Computed values

compound; symmetry; case; method; remark; result; experiment
La2HfO4; P3m1; -; r2SCAN; -; ΔE_f -3.40 eV/atom; -
InY₂Li₃F₁₂; P2/c, #13; -; G0W0@r2SCAN (with r2SCAN's spin-orbit coupling added); -; "calculated minimum direct band gap (G0W0+SOC) 9.17 eV; lowest direct bandgap relative to the fundamental bandgap (one-shot GW with spin-orbit interaction) 0.00 eV"; -
LiZn2CoMn2O8; P212121; -; r2SCAN+U; -; "relative volume increase over the lattice with all lithium extracted -0.1 %; mean deinsertion voltage from the starting composition to the Li-free host 4.93 V; average binding energy per Li atom 4.93 eV; energy above the convex hull of competing phases for the host emptied of all lithium 89 meV atom⁻¹; maximum lattice strain upon complete lithium deintercalation 0.1 %"; -
Rb3AuO; P63/mmc; -; r2SCAN; -; calculated min. direct gap 1.28 eV; -
PtNi₃Ta₄B₄; Pm, #6; double counting: fixed, bands: r2scan, kelvin: 600; r2SCAN+DMFT at 600 K with a fixed double counting, paramagnetic; -; "E_g (DMFT, paramagnetic) 0.0 eV; DMFT mass enhancement 1/Z 1.07; γ_DMFT per f.u. 2.3 mJ/(mol K²); largest dynamically screened local magnetic moment along a single axis in the paramagnetic phase (DMFT) 0.04 μ_B; largest unscreened (instantaneous) local moment along one axis within DMFT 1.06 μ_B"; -
Pd₂Ir₂Co₁₃B₂; P2/m, #10; -; r2SCAN; -; bulk modulus B_0 215 GPa; -
Ir₃FeU₂; P6₃/mmc, #194; -; r2SCAN; -; average volume per atom 17.4 Å³/atom; -
MnHfB₄; Cmmm, #65; -; r2SCAN; -; average volume per atom 8.8 Å³/atom; -
Ir2MnSn; Pmmm; -; r2SCAN; -; magnetic moment 0.00 μ_B/atom; -
KCN; P1; -; an optimally tuned hybrid (PBE-based); -; "calculated smallest vertical gap minus fundamental gap at the optimally tuned hybrid level 0.01 eV; tuned fraction of short-range exact exchange 40.2 %; Wannier function spread (tuning orbital) 4.45 Å²"; -
rhombohedral AgBiSe2; R-3m; -; AFQMC on cohesion (with the RPA's size correction); -; "AFQMC atomization energy per atom 2.98 eV/atom; fraction of the cohesive energy due to electron correlation 71 %"; -
NiCuCa₂N₂; P4₂/mnm, #136; -; r2SCAN; -; "mass per unit volume 4.28 g/cm³; energy above the convex hull of competing phases 24 meV atom⁻¹; cohesive energy of the solid 4.40 eV/atom; total DOS at the Fermi energy 0.29 per eV per atom"; -
Cu₂NaO₂; Pnma, #62; -; r2SCAN+U; -; ΔE_f -1.06 eV/atom; -
Ni₂Fe₃Si₃; P6₃/mcm, #193; double counting: fixed, bands: r2scan, kelvin: 600; r2SCAN+DMFT at 600 K with a fixed double counting, paramagnetic; -; "E_g (DMFT, paramagnetic) 0.0 eV; largest dynamically screened local magnetic moment along a single axis in the paramagnetic phase (DMFT) 0.67 μ_B; largest unscreened (instantaneous) local moment along one axis within DMFT 1.84 μ_B"; -
TaAlNiO₆; P4₂nm, #102; -; r2SCAN+U; -; calculated band gap 0.13 eV; -
Cu₃Co₂; R-3m, #166; -; r2SCAN; -; "elastic shear modulus 73 GPa; elastic modulus 194 GPa"; -
CoNiPd4Si3; Amm2; -; r2SCAN; the magnetic order is undecided; "maximum local magnetic moment 1.74 μ_B; magnetization 0.16 T; absolute spin polarisation at the Fermi level 68 %; energy change from FM to the most stable non-FM ordering -12 meV per magnetic atom"; -
MoY₂O₆; P2/c, #13; spin polarization neglected; r2SCAN; -; ΔE_f -3.20 eV/atom; -
Pt₃NiCoMo₂; C2/m, #12; -; r2SCAN; -; ΔE_f -0.25 eV/atom; -
CaSO₄; P-6, #174; -; r2SCAN; -; ΔE_f -1.87 eV/atom; CaSO4 (Cmcm): formation enthalpy = -1434 kJ/mol, or -2.477 eV/atom (high-temperature oxide melt solution calorimetry)
Fe₄Mn₃CrTi₃Zr; Pm, #6; (101) surface; r2SCAN; -; surface energy 2.52 J m⁻²; -
MoNi₂O₅; P-1, #2; -; r2SCAN+U; -; "mass per unit volume 5.41 g/cm³; energy above the convex hull of competing phases 100 meV atom⁻¹"; -
Li2TcCl6; P-31m; -; r2SCAN; -; ΔE_f -1.44 eV/atom; -
PtRh₁₁CrMo₃; Pmm2, #25; -; r2SCAN; -; ΔE_f -0.24 eV/atom; -
Re₄MoC₃; P-6m2, #187; -; r2SCAN; -; calculated band gap 0.00 eV; -
Fe₂Zn₅O₈; R3m, #160; -; r2SCAN+U; -; bulk modulus B_0 165 GPa; -
Pd9Te; Cmmm; double counting: fixed, bands: pbesol, kelvin: 600; PBEsol+DMFT at 600 K with a fixed double counting, paramagnetic; -; "E_g (DMFT, paramagnetic) 0.0 eV; DMFT mass enhancement 1/Z 1.20; γ_DMFT per f.u. 30.3 mJ/(mol K²); largest dynamically screened local magnetic moment along a single axis in the paramagnetic phase (DMFT) 0.10 μ_B; largest unscreened (instantaneous) local moment along one axis within DMFT 0.72 μ_B"; -
SnCoNiCuS₄; P2₁, #4; -; r2SCAN+rVV10; -; "mass per unit volume 4.73 g/cm³; energy above the convex hull of competing phases 69 meV atom⁻¹; cohesive energy of the solid 4.16 eV/atom"; -
CsAgMoS4; P2; (100) surface; r2SCAN+rVV10; -; surface energy 0.13 J m⁻²; -
PdFe₅; P4/nmm, #129; -; r2SCAN; -; average volume per atom 12.4 Å³/atom; -
B₂Sb; C2/m, #12; spin polarization neglected; r2SCAN+rVV10; -; average volume per atom 15.6 Å³/atom; -
K₂NiC₂₅NPF₁₀; P1, #1; (001) surface, same orientation, cut at a different position; r2SCAN+rVV10; may be polar; surface energy 0.19 J m⁻²; -